Compound & Space group & System & experiment & Method & Remark & Result \\
\hline
In2SeS & P63mc & sheet, 1 layer & - & PBE+D3 & doubtful & ionisation energy 6.29 eV \\
Si$_{3}$C$_{2}$Ge & Pm, No. 6 & arsenic incorporated on the germanium sublattice (site 1 of 2), 1 in 4 & - & GGA-PBE & doubtful & substitutional energy -0.04 eV \\
AlInGaPSb$_{2}$(110) & C222$_{1}$, No. 20 & 5.7 Å film & - & GGA-PBEsol & - & ionisation energy 4.43 eV \\
Hf$_{2}$CSn MAX phase & - & neutral antisite hafnium on the tin sublattice, 32-atom cell, from the pure elements & - & r2SCAN meta-GGA & - & energy of formation 1.59 eV \\
Cd$_{3}$ZnSSe$_{3}$(010) & Cm, No. 8 & 4.2 Å film & - & PET-OMat-S (machine-learned potential) & - & E$_{surf}$ 0.19 J/m^2 \\
Ir$_{2}$PtPdSi$_{4}$ & Pm, No. 6 & neutral native palladium interstitial, 32-atom cell, from the pure elements & - & GGA-PBEsol & - & energy of formation 2.50 eV \\
TiGe2O6 & C2 & (001) surface, 17.3 Å film & - & r2SCAN meta-GGA & - & electron affinity (EA) 4.05 eV \\
Mg$_{2}$PbP$_{2}$ & P$\bar{4}$m2, No. 115 & - & - & BLYP & - & N(E) within ~0.4 eV of E$_{F}$ 0.410 states/eV per atom \\
GeTiO$_{3}$ & R$\bar{3}$, No. 148 & 2D form, 1 layer & - & DFT-LDA & - & theoretical E$_{g}$ 1.81 eV \\
Hf3ZrSi4C8 & Cm & - & - & GGA-PBEsol & - & average bond length from Hf to its 4 closest atoms 2.156 Å; average bond length from Zr to its 4 closest atoms 2.213 Å \\
Ga$_{2}$AlSb$_{3}$(11$\bar{2}$0) & P3m1, No. 156 & 4.3 Å film & - & r2SCAN meta-GGA & doubtful: it includes the strain energy of another functional's geometry & E$_{surf}$ 0.48 J/m^2 \\
PdNiGe2 & P21/m & - & - & MACE-MPA-0 (machine-learned potential) & - & cell volume per atom 15.1 Å³ per atom \\
Pb$_{4}$SeS$_{3}$ & Pm$\bar{3}$m, No. 221 & - & - & r2SCAN meta-GGA & - & bulk modulus 56 GPa \\
TiSnSe$_{4}$ & Pmn2$_{1}$, No. 31 & - & - & rev-vdW-DF2 & - & N(E) within ~0.4 eV of E$_{F}$ 0.402 states/eV per atom \\
FeB-type hafnium monosilicide & Pnma, No. 62 & neutral hafnium vacancy, 32-atom cell & - & DFT-LDA & - & N(E) within ~0.4 eV of E$_{F}$ 0.363 states/eV per atom \\
Pb$_{2}$SSe(11$\bar{2}$0) & R$\bar{3}$m, No. 166 & 4.3 Å film & - & GGA-PBEsol & - & E$_{surf}$ 0.32 J/m^2 \\
tetragonal spinel zinc manganese oxide & - & neutral lithium interstitial, 28-atom cell & ZnMn2O4 (spinel, I41/amd): band gap = 1.7 eV (p-type) & r2SCAN0 & not the ground state; doubtful: the step to a band edge, which was taken from another method's bands, may not hold here & theoretical widest DOS gap near the Fermi level E$_{F}$ 1.614 eV; theoretical occupied-unoccupied gap 0.000 eV \\
rhombohedral perovskite BiAlO$_{3}$ & - & - & - & GGA-PBEsol & doubtful: it includes the strain energy of another functional's geometry & E$_{form}$ -2.14 eV per atom \\
AgCuSn(001) & I4/mmm, No. 139 & 6.3 Å film & - & GGA-PBEsol & - & E$_{surf}$ 0.56 J/m^2 \\
HAlO2 & - & neutral O vacancy (4-fold site) in a sheet, 32-atom cell & - & WC & doubtful & electron affinity (EA) 0.66 eV \\
InAl$_{4}$P$_{3}$As$_{2}$ & R3m, No. 160 & - & - & GGA-PBE & - & isotropic aggregate V$_{S}$ 3.465 km/s; Debye temperature from elastic constants 403.5 K \\
PbSnSTe & R3m, No. 160 & - & - & PW91 & doubtful: it includes the strain energy of another functional's geometry & E$_{form}$ -0.40 eV per atom \\
PtSTe & P3m1, No. 156 & 2D form, 1 layer & - & PET-MAD-S 1.6 (machine-learned potential) & doubtful: it includes the strain energy of another functional's geometry & E$_{form}$ -0.35 eV per atom \\
InBi (indium monobismuthide) & P4/nmm, No. 129 & (100) facet, 9.9 Å film & - & PET-OMAD-S (machine-learned potential) & - & E$_{surf}$ 0.44 J/m^2 \\
Nb$_{2}$CAs MAX phase & P6$_{3}$/mmc, No. 194 & - & a = 3.322, c = 11.911 Å (293 K, powder XRD) & r2SCAN meta-GGA & - & a-axis length 3.342 Å; c 11.89 Å \\
Ge$_{3}$Si$_{3}$N$_{8}$ & Imm2, No. 44 & neutral silicon vacancy (6-fold site), 28-atom cell & - & GGA-PBE & - & theoretical widest DOS gap near the Fermi level E$_{F}$ 1.720 eV; theoretical occupied-unoccupied gap 1.720 eV \\
TiPdSi$_{2}$(100) & Pmn2$_{1}$, No. 31 & 5.9 Å film & - & GGA-PBE & - & E$_{surf}$ 1.14 J/m^2 \\
Cu$_{2}$HfP$_{2}$ & P$\bar{3}$m1, No. 164 & neutral hafnium vacancy, 30-atom cell & - & r2SCAN meta-GGA & - & mean outward relaxation of the nearest neighbours around the defect -0.018 Å; largest displacement of a host atom 0.051 Å \\
SnSiO4 & Cmmm & (010) surface, 9.7 Å film & - & HSE06@PBE & - & electron affinity (EA) 5.10 eV \\
alpha-caesium chloride(110) & - & 8.6 Å film & bulk CsCl (CsCl type, Pm-3m): band gap = 8.3 eV (mostly low-temperature values) & revPBE & - & theoretical smallest direct gap 4.333 eV \\
PdPt$_{3}$S$_{4}$ & Fmmm, No. 69 & - & - & r2SCAN+rVV10 & - & directional harmonic mean hole mass ⟨1/m$_{h}$*⟩⁻¹ 0.450 m_0; energy relative to the composition-weighted average of PtS and PdS in their P42/mmc forms -0.832 meV per atom \\
YTi$_{2}$Ga$_{4}$ & I4/mmm, No. 139 & neutral gallium vacancy, 28-atom cell, from the pure elements & - & r2SCAN+rVV10 & doubtful: it includes the strain energy of another functional's geometry & energy of formation 2.16 eV \\